Simulation summary

tetragonal ZrGeO4 (zirconium germanate) (P-4m2), at 6 gigapascals by DFT (PBE) -> electron effective mass m* 0.27 m_e
α-Ga2O3 (R-3c), -0.5% biaxial strain in the (0001) plane by DFT (PBE) -> mean atomic volume 10 Å3/atom [experiment: unstrained Ga2O3 (C2/m): volume 10.44 Å³/atom (273 K, diffraction)]
trigonal ZnSiN2 (zinc silicon nitride) (P3m1), biaxially strained by +0.75% in the (0001) plane by GW (G0W0 from PBE) -> calculated band gap 1.5 eV
LiPbTiH6 (F-43m), -1% biaxial strain in the (001) plane by DFT (PBE) -> mean atomic volume 11 Å3/atom
rock-salt calcium selenide (Fm-3m) by r2SCAN+D3(BJ)-ATM -> calculated lowest direct bandgap 3.436 eV [experiment: smallest direct gap 4.9 eV (NaCl type, single crystal, 2 K, direct gap at X point)]
CaW6O18 (P6/mmm) by DFT (PBEsol) -> calculated density 6.603 g cm⁻³, average nearest-neighbor distance 1.934 Å, lattice constant a 7.384 Å, cell parameter along the c axis 7.621 Å, average nearest-neighbor distance at the 6-coordinate Ca site 2.621 Å
Fe5Pt2Ni3 (P4/mmm), -0.5% biaxial strain in the (001) plane by WC -> density of states N(E) averaged over approximately E_F ± 0.2 eV 0.696 states/eV per atom, electron spin polarization in an energy window around E_F -42.98 %, maximum local spin moment 2.710 μ_B
trigonal Ti3Mo3C2N4 (P-3m1), [11-20]–[1-100] shear strain: +2.4% by DFT (PBEsol) -> density of states N(E) averaged over approximately E_F ± 0.4 eV 0.457 states/eV per atom, strain energy 2.984 meV/atom, τ_shear 3.946 GPa
orthorhombic PtPdSi2 (Pmc2_1) by PET-OMat-S (machine-learned potential) -> relative energy E_rel (reference: P21/m ordering) 7.691 meV/atom
monoclinic FeAsS (iron sulfarsenide) (P2_1/c), biaxially strained by +1% in the (100) plane by DFT (PBEsol) -> mean atomic volume 14 Å3/atom [experiment: unstrained FeAsS (P21/c): volume 14.62 Å³/atom (diffraction)]
cubic Ga4SbN3 (P-43m) by LAK -> calculated band gap 0.0 eV
AuGaSSe (R3m), on the lattice of AuSbSSe by PBE+D3(BJ) (remark: doubtful) -> average nearest-neighbor distance 2.447 Å
orthorhombic Pd3AlPb2Br2 (Imm2) by DFT (PBE) -> calculated band gap 0.0 eV
VNb2CN2 (C2/m), at 8 GPa by DFT (PBE) -> lattice constant a 16.04 Å, length of lattice vector b 3.026 Å, cell parameter along the c axis 5.260 Å, calculated density 7.624 g cm⁻³, average nearest-neighbor distance 2.115 Å, average nearest-neighbor distance at the 6-coordinate V site 2.111 Å
orthorhombic Cs3K3O2Br2 (Fmmm) by SevenNet-0+D3(BJ) (machine-learned potential) -> bulk elastic modulus 20 GPa
monoclinic ordered Ge0.75Si0.25O2 (P2), biaxially strained by -0.75% in the (100) plane by HSE06@PBE -> calculated band gap 4.6 eV